Simulation summary

DFT-LDA run on In3Al4P4Bi3 (R3m) finished: formation energy per atom = -0.15 eV atom⁻¹
DFT-LDA run on fergusonite yttrium orthotantalate (C2/c) (remark: doubtful: it includes the strain energy of another functional's geometry) finished: formation energy per atom = -3.65 eV atom⁻¹; vs lab value: formation enthalpy = -2067 kJ/mol, or -3.571 eV/atom (powder, 298 K, oxide melt solution calorimetry)
r²SCAN run on Na2CdSnSe4 (I-4) finished: formation energy per atom = -0.89 eV atom⁻¹
SevenNet-0 (machine-learned potential) run on InZnAsO (R-3m) finished: formation energy per atom = -0.68 eV atom⁻¹
r2SCAN+rVV10 run on IrCu2Al (F-43m) finished: formation energy per atom = -0.32 eV atom⁻¹
r2SCAN+D3(BJ) run on ordered Ga0.75Al0.25P0.25Sb0.75 (Pmm2) (remark: doubtful: it includes the strain energy of another functional's geometry) finished: formation energy per atom = -0.28 eV atom⁻¹
WC run on ScNi4Zn (F-43m) finished: formation energy per atom = -0.43 eV atom⁻¹
DFT-LDA run on ordered Cd0.5Zn0.5Se (Pmc2_1) finished: formation energy per atom = -0.60 eV atom⁻¹
MS0 run on Hf2WNi (P4/mmm) finished: formation energy per atom = -0.17 eV atom⁻¹
HSE run on ScAgSn (F-43m) finished: formation energy per atom = -0.48 eV atom⁻¹
BEEF-vdW run on ordered TiSe1.25Te0.75 (P3m1) finished: formation energy per atom = -0.82 eV atom⁻¹
HSE run on NaGaGeS4 (I-4) finished: formation energy per atom = -0.78 eV atom⁻¹